DFT results

Within PBE, Ge7Si3 (R3m, no. 160) (+1.6% biaxial strain in the (10-10) plane, other dimensions held) is found to have a strain energy Es of 6.166 meV per atom and an average in-plane stress (σxx + σyy)/2 (tensile > 0) of 2.603 GPa.
Within PBE, NaAg3H4 (Pmmm, no. 47) is found to have a formation enthalpy of 0.23 eV per atom.
A two-dimensional crystal of VSSe (-0.5% biaxial strain in its plane) was studied in PBE, where its near-Fermi-level density of states (DOS, window half-width ≈ 0.2 eV) equals 0.595 states/eV per atom, its near-EF spin polarization equals -7.27 %, its maximum site-projected spin moment equals 0.426 μB, its strain energy Es equals 0.487 meV per atom and its mean in-plane stress (σxx + σyy)/2 (negative in compression) equals -0.434 N/m.
Within PET-MAD-S 1.6+D3(BJ) (machine-learned potential), HgZn3S4 (P3m1) is found to have a formation enthalpy of -0.83 eV per atom.
Within rev-vdW-DF2, GeBi2Sb2Te7 (P3m1) is found to have a formation enthalpy of -0.16 eV per atom.
Within PBE+D3, CdI2-type MgBr2 (remark: without LO-TO splitting) is found to have a highest Γ-point phonon frequency of 297 cm-1.
Within PET-OMAD-S (machine-learned potential), RuO2 (P4_2/mnm, no. 136) (+2% biaxial strain in the (001) plane) is found to have a V/N of 10.6 A^3/atom. Measurements on unstrained RuO2 (P42/mnm) find a volume of 10.46 Å³/atom (diffraction).
La2NiAlO6 (P4/mmm, no. 123) was studied in revPBE, where its near-Fermi-level density of states (DOS, window half-width ≈ 0.2 eV) equals 0.102 states/eV per atom and its near-EF spin polarization equals 1.86 %.
RbLaSn2O6 (I-42m) was studied in PBEsol, where its V/N equals 13.5 A^3/atom.
stibiocolumbite (SbNbO4) was studied in PBEsol, where its frequency of the lowest Γ-point optical mode (negative values denote imaginary frequencies) equals 46.57 cm-1, its relative permittivity εr (electronic contribution, averaged over directions) equals 6.373 and its zero-frequency electronic refractive index (directional average) equals 2.524. Experiment gives it a refractive index of 2.46 (stibiocolumbite, at 589 nm, greatest principal value).
Within PBEsol, In2GaAl3P6 (P-4m2, no. 115) (-3% biaxial strain in the (110) plane) is found to have a length of lattice vector a of 3.958 Å, a unit cell dimension c of 16.30 Å, a calculated density of 3.688 g/cm^3, a mean nearest-neighbour distance of 2.377 Å, a minimum first-shell distance around Ga of 2.364 Å and a longest Ga–neighbour distance in the first coordination sphere of 2.364 Å.
Within PBEsol, Au2Sb (P4/nmm, no. 129) is found to have a calculated density of 14.15 g/cm^3, a mean nearest-neighbour distance of 2.817 Å, a length of lattice vector a of 4.060 Å, a unit cell dimension c of 7.343 Å and an average distance from the Au site to its first coordination shell of 2.949 Å.
Within r²SCAN+D3(BJ), PBr3 (P63) (+1% biaxial strain in the (0001) plane) is found to have an out-of-plane strain ε⊥ for the (0001) orientation of -1.222 %.
Within r2SCAN, Th2CoAu3 (P-6m2, no. 187) is found to have a near-Fermi-level density of states (DOS, window half-width ≈ 0.2 eV) of 0.844 states/eV per atom, a near-EF spin polarization of -25.77 % and a maximum site-projected spin moment of 1.820 μB.
Within PBEsol, L11 CoPt (R-3m, no. 166) (-4.5% uniaxial strain along [0001]) is found to have a theoretical band gap of 0.00 eV. As measured, unstrained CoPt (P4/mmm) has a band gap of 0 eV (metallic, no gap).
Within PBEsol, TaNb5N6 (Imm2, no. 44) (-3% uniaxial strain along [001]) is found to have a V/N of 10.5 A^3/atom.